Computed values

Li2EuGeS4 (space group I-42m); BLYP; mean atomic volume: 22.1 Å³/atom
La3Ni (space group Pnma); GGA-PBEsol; mean atomic volume: 28.2 Å³/atom
Pb4(BO3)2(SO4) (space group P21/c); optB86b-vdW; mean atomic volume: 14.7 Å³/atom [observed: volume 14.55 Å³/atom (294 K, diffraction)]
L12 YPd3 (space group Pm-3m); r²SCAN; mean atomic volume: 17.2 Å³/atom [observed: volume 16.83 Å³/atom (diffraction)]
pyrite-type MnTe2 (space group Pa-3); HSE; mean atomic volume: 28.4 Å³/atom [observed: volume 27.89 Å³/atom (diffraction)]
SrB6 (space group Pm-3m); AM05; mean atomic volume: 10.4 Å³/atom
NaBH4 (space group P42/nmc); optB86b-vdW; mean atomic volume: 9.0 Å³/atom
szomolnokite (FeSO4·H2O) (space group C2/c); r²SCAN+U, at 300 K with vibrations; mean atomic volume: 10.3 Å³/atom [observed: volume 10.12 Å³/atom (diffraction)]
Mg10Si3O14(OH)4 (space group Pnn2); r²SCAN+D3; mean atomic volume: 8.8 Å³/atom [observed: volume 8.94 Å³/atom (diffraction)]
InBr3 (space group C2/m); MS2; mean atomic volume: 33.8 Å³/atom [observed: volume 30.33 Å³/atom (diffraction)]
tetragonal FeTe (space group P4/nmm); r²SCAN+D3 (remark: D3 may have made this false); mean atomic volume: 25.2 Å³/atom [observed: FeTe (P63/mmc): volume 17.67 Å³/atom (diffraction)]
C14 TiMn2; MS2; mean atomic volume: 12.8 Å³/atom [observed: volume 13.27 Å³/atom (diffraction)]